compound	space group	system	functional	remark	mean atomic volume [Å³ per atom]	experimental value
TaWNiAl<sub>5</sub>	Pmm2, no. 25	-	optPBE-vdW	-	15	-
Mo<sub>5</sub>Ag<sub>3</sub>	C2/m, no. 12	-	PET-OMat-S (machine-learned potential)	-	16	-
CoAgInBi	Pmn21	-	r²SCAN	-	20	-
CsNaPdSe2	Imm2	-	r²SCAN	-	30	-
HfZr<sub>3</sub>O<sub>8</sub>	P422, no. 89	-	HSE	-	11	-
Al<sub>3</sub>BAs<sub>4</sub>	Cm, no. 8	-	GGA-PBEsol	doubtful: two programs disagree under PBEsol	20	-
Y<sub>2</sub>CrMoCSi<sub>2</sub>	Cm, no. 8	-	HSE12+SOC	-	16	-
Pd<sub>3</sub>Pt<sub>2</sub>Ni<sub>3</sub>	R3m, no. 160	at p = 4 GPa	MACE-MPA-0 (machine-learned potential)	-	14	-
HfScIr2	Fm-3m	-	GGA-PBEsol	-	17	-
PbMg2SeTe2	P3m1	-	GGA-PBEsol	-	34	-
Pb3SnSeTe2S	Pmm2	-	PET-OMAD-S (machine-learned potential)	-	30	-
In<sub>2</sub>Te<sub>3</sub>	Cmc2<sub>1</sub>, no. 36	-	rev-vdW-DF2	-	34	In2Te3 (F-43m): volume = 35.18 Å³/atom (diffraction)